DFT results

CeVO4 (cerium vanadate) (space group P3_121, #152) / DFT (r2SCAN) / cell volume per atom 17 Å³/atom [measured: CeVO4 (I41/amd): volume = 14.83 Å³/atom (diffraction)]
delafossite CuCoO2 (space group R-3m) / r²SCAN+U / cell volume per atom 10 Å³/atom [measured: volume = 10.05 Å³/atom (diffraction)]
Ni2TeO6 (space group P-31m, #162) / r²SCAN+rVV10 / cell volume per atom 10 Å³/atom
La-Mn-Al compound LaMnAl (space group Amm2, #38) / DFT (r2SCAN) / cell volume per atom 24 Å³/atom
AcSrS2F (space group P4/nmm, #129) / r²SCAN+rVV10 / cell volume per atom 23 Å³/atom
hydrophilite (calcium chloride) / DFT (r2SCAN) / cell volume per atom 28 Å³/atom [measured: volume = 28.09 Å³/atom (diffraction)]
vanadium molybdenum boride (VMo4B15) (space group P-6m2, #187) / DFT (PBE) / cell volume per atom 8 Å³/atom
NaNH2 (sodium amide) (space group I-4, #82) / DFT (r2SCAN) / cell volume per atom 12 Å³/atom [measured: NaNH2 (Fddd): volume = 11.79 Å³/atom (diffraction)]
aluminum tungsten oxide (Al2WO6) (space group P-31m, #162) / DFT (r2SCAN) / cell volume per atom 9 Å³/atom
NaReO4 (sodium perrhenate) (space group I4_1/a, #88) / hybrid DFT (HSE06) / cell volume per atom 14 Å³/atom
rubidium lanthanum hafnium oxide (RbLaHf2O6) (space group Amm2, #38), spin-unpolarized / r²SCAN+rVV10 / cell volume per atom 14 Å³/atom
Ac-Pd-Bi compound Ac3Pd4Bi (space group P-6, #174) / DFT (PBE) / cell volume per atom 27 Å³/atom
lutetium bismuth oxide (Lu2BiO2) (space group P-3m1, #164) / hybrid DFT (HSE06) / cell volume per atom 18 Å³/atom
ZnCN2 (zinc cyanamide) (space group I-42d, #122) / DFT (r2SCAN) / cell volume per atom 13 Å³/atom [measured: volume = 13.16 Å³/atom (293 K, diffraction)]
Gd4N2S3 (space group C2/m, #12) / DFT (r2SCAN) / cell volume per atom 22 Å³/atom
lithium iron molybdenum chloride (LiFeMo3Cl12) (space group P312, #149) / r²SCAN+U+rVV10 / cell volume per atom 23 Å³/atom